Q: What does PET-OMat-S (machine-learned potential) give for ZrTiO4 (P-4m2, No. 115) (at 5 GPa) (remark: without LO-TO splitting)?
A: The highest zone-center phonon frequency is 672 cm-1.
Measurements on ZrTiO4 (alloy, Pbcn) at ambient pressure find a highest zone-centre phonon of 799 cm⁻¹ (Raman spectroscopy).

Task: estimate the MACE-MPA-0 (machine-learned potential) result for TlSbHf2O6 (Amm2, No. 38) (remark: without LO-TO splitting).
Answer: highest zone-center phonon frequency 698 cm-1

Task: estimate the DFT (PBEsol) result for Nb2TiRe (P2/m, No. 10) (+1.2% biaxial strain in the (001) plane) (remark: without LO-TO splitting).
Answer: highest zone-center phonon frequency 256 cm-1

Q: What does PBE+D3(BJ) give for hexagonal ZnS (remark: without LO-TO splitting)?
A: The highest zone-center phonon frequency is 339 cm-1.
When ZnS (F-43m) is measured, the highest zone-centre phonon is 277 cm⁻¹ (Raman scattering at room temperature).

Q: What does DFT (LDA) give for InAl3Sb4 (R3m) (on the lattice of InGa3Sb4) (remark: without LO-TO splitting)?
A: The highest zone-center phonon frequency is 332 cm-1.

Q: What does rVV10 give for Ge3Si (P-4m2, No. 115) (-3% biaxial strain in the (100) plane) (remark: without LO-TO splitting)?
A: The highest zone-center phonon frequency is 394 cm-1.

Q: What does PET-OMat-S (machine-learned potential) give for Pb2Cd2S3Se (P3m1, No. 156) (remark: without LO-TO splitting)?
A: The highest zone-center phonon frequency is 266 cm-1.

Task: estimate the PET-MAD-S 1.6 (machine-learned potential) result for Cd4S3Te (P3m1) (-1.2% biaxial strain in the (0001) plane) (remark: without LO-TO splitting).
Answer: highest zone-center phonon frequency 296 cm-1

Q: What does MACE-MPA-0 (machine-learned potential) give for HfNiSi4 (P2/c, No. 13) (remark: without LO-TO splitting)?
A: The highest zone-center phonon frequency is 360 cm-1.

Task: estimate the DFT (PBE) result for a two-dimensional crystal of Sb2SSeTe (+3% biaxial strain in its plane) (remark: without LO-TO splitting).
Answer: highest zone-center phonon frequency 214 cm-1

Task: estimate the revPBE+D3(BJ) result for InAlPSb (Pmm2, No. 25) (-1% biaxial strain in the (001) plane) (remark: without LO-TO splitting).
Answer: highest zone-center phonon frequency 395 cm-1

Task: estimate the r²SCAN+D3(BJ)-ATM result for rock-salt TiN (Fm-3m) (+1% uniaxial strain along [001]) (remark: without LO-TO splitting).
Answer: highest zone-center phonon frequency 533 cm-1

Q: What does DFT (PBE) give for HfZrSi2O8 (Pmmm) (remark: without LO-TO splitting)?
A: The highest zone-center phonon frequency is 904 cm-1.
Experiment gives HfZrSi2O8 (alloy, I41/amd) a highest zone-centre phonon of 1014 cm⁻¹ (Raman spectroscopy).

Task: estimate the PET-OMat-S (machine-learned potential) result for LiSrGaP2 (I-4m2) (remark: without LO-TO splitting).
Answer: highest zone-center phonon frequency 435 cm-1

Q: What does DFT (LDA) give for a sheet of ZrSSe (+3% biaxial strain in its plane) (remark: without LO-TO splitting)?
A: The highest zone-center phonon frequency is 306 cm-1.

Q: What does DFT (PBEsol) give for NaTaO2S (P4/mmm, No. 123) (remark: without LO-TO splitting)?
A: The highest zone-center phonon frequency is 499 cm-1.